- wurtzite gallium(III) nitride: PBE0 average volume per atom 11 Å³ per atom [experimental value: volume = 11.52 Å³/atom (diffraction)]
- TiCu2Ir [Fm-3m]: PET-OMat-S (machine-learned potential) average volume per atom 14 Å³ per atom